First-principles data

Compound  Symmetry  System  lab value  Theory  Volume [Å³ per atom]
ordered Hf$_{1.5}$Zr$_{0.5}$N  Imma, No. 74  -  -  SevenNet-l3i5 (machine-learned potential)  16
WMo$_{2}$  Fmmm, No. 69  -  -  SevenNet-0 (machine-learned potential)  16
CuAlO$_{2}$  R-3m, No. 166  -  volume 10.04 Å³/atom (diffraction)  PBEsol  9
IrMoO$_{5}$  Amm2, No. 38  biaxially strained by +4.5% in the (001) plane  -  MACE-MPA-0 (machine-learned potential)  15
TaNbC2  Imm2  -  -  PBE  12
NiPt  Pm-3m, No. 221  -  -  PBEsol  13
Ca$_{4}$ZnO$_{5}$  I4/mmm, No. 139  +1.5% uniaxial deformation along [001]  -  PET-MAD-S 1.6+D3(BJ) (machine-learned potential)  13
W$_{6}$Mo  Fmmm, No. 69  biaxially strained by +1% in the (010) plane  -  EAM (force field)  16
RuCoPtRh  P4mm  -  -  SevenNet-0 (machine-learned potential)  14
Ga2AlN3  P3m1  -  -  PET-MAD-S 1.6+D3(BJ) (machine-learned potential)  11
Sr2ZrTiO6  Fm-3m  +2% biaxial strain in the (111) plane  -  rigid-ion Morse (force field)  13
Cd$_{2}$ZnSeTe$_{2}$  Imm2, No. 44  biaxially strained by +3% in the (100) plane  -  LDA  30